Calculated properties

1. tetragonal VEuO<sub>4</sub> (I4<sub>1</sub>/amd): DFT-LDA lattice parameter a 7.145 angstrom, cell length c 6.261 angstrom; vs lab value: a = 7.236, c = 6.365 Å (tetragonal zircon-type, 300 K, powder XRD)
2. KIn(TeO3)2 (Pnma), on the r2SCAN structure: G0W0 from HSE06 theoretical VBM–CBM gap 5.34 eV
3. WCl<sub>4</sub> (C2/m): BLYP magnetic moment 0.00 μB per atom
4. NbAlCa<sub>2</sub>O<sub>6</sub> (P2<sub>1</sub>/c): DFT-LDA ΔE<sub>f</sub> -3.40 eV per atom
5. PdK<sub>2</sub>Se<sub>10</sub> (Pbam): optB86b-vdW ΔE<sub>f</sub> -0.38 eV per atom
6. SmK<sub>3</sub>As<sub>2</sub>S<sub>8</sub> (C2/c): PBE0 V/N 29.1 Å^3/atom; vs lab value: volume 27.49 Å³/atom (220 K, diffraction)
7. PtSe2 (P-3m1), on the r2SCAN structure: LC-ωPBE theoretical minimum direct band gap 5.48 eV
8. BSb (F-43m): GGA-PBEsol ΔE<sub>f</sub> 0.36 eV per atom
9. GdRh2Si2 (I4/mmm): RPBE V/N 17.0 Å^3/atom
10. Ag<sub>3</sub>PO<sub>4</sub> (P-43n): r2SCAN meta-GGA lattice parameter a 6.018 angstrom; vs lab value: a = 6.004 Å (cubic, X-ray diffraction)
11. half-Heusler ZrCoSb (F-43m): r2SCAN+rVV10, corrected for spin-orbit coupling ΔE<sub>f</sub> -0.78 eV per atom
12. Ni3S2 (R32): r2SCAN0 magnetic moment 0.80 μB per atom
13. half-Heusler CoTiSb: GGA-PBE V/N 17.1 Å^3/atom
14. WTe<sub>2</sub> (Pmn2<sub>1</sub>): revPBE (remark: it relaxed far from the starting structure; without LO-TO splitting) highest phonon wavenumber at q = 0 (without LO–TO splitting) 232 cm⁻¹
15. monoclinic NiP<sub>2</sub>: OFR2 lattice parameter a 6.419 angstrom, b 5.575 angstrom, cell length c 5.587 angstrom, interaxial angle β 119.48 °; vs lab value: a = 6.374, b = 5.616, c = 5.629 Å (single crystal, 100 K, single-crystal X-ray diffraction, on the paper's own axes)
16. FeB-type MnB: r2SCAN+D3 site-resolved spin magnetic moment of Mn 2.13 μ_B